Computed values

- CoSrBa2O4 (space group No. 15): r2SCAN+U formation energy -2.5 eV/atom
- In4Pd5 (space group No. 139): r2SCAN meta-GGA formation energy -0.6 eV/atom
- Mo2MgS4 (space group No. 2): r2SCAN meta-GGA density 4.69 g/cm³, energy above competing phases 34 meV/atom, cohesive energy 4.61 eV/atom
- TiCu3Cl6 (space group No. 157): r2SCAN+U+rVV10 formation energy -1.0 eV/atom
- HoKRb2F6 (space group No. 14): r2SCAN+rVV10 (remark: 4f moments left out) magnetic moment 0.0 μB/atom
- NaAs3O4Cl2 (space group P1): r2SCANh magnetic moment 0.0 μB/atom
- CsNaFe2O4 (space group P21): r2SCAN meta-GGA density 4.20 g/cm³, energy above competing phases 39 meV/atom, cohesive energy 4.55 eV/atom
- LiBO2 (space group No. 122), compare: mixture: PBEsol against the same mixture energy in PBEsol above the mixture of its competing phases -49 meV per atom
- PtK2As2 (space group No. 62): r2SCAN meta-GGA formation energy -0.6 eV/atom
- Sr2Nb5O9 (space group P4/mmm): r2SCAN meta-GGA volume 13 Å³/atom [observed: volume 12.91 Å³/atom (293 K, diffraction)]
- Pb5MgLi2 (space group No. 12): r2SCAN meta-GGA magnetic moment 0.0 μB/atom
- PbLuCuS3 (space group Cmcm), gap: HSE06, wavelength: 589, thickness: 500: r2SCAN+rVV10 calculated Kane energy of the transition across the least direct gap 0.76 eV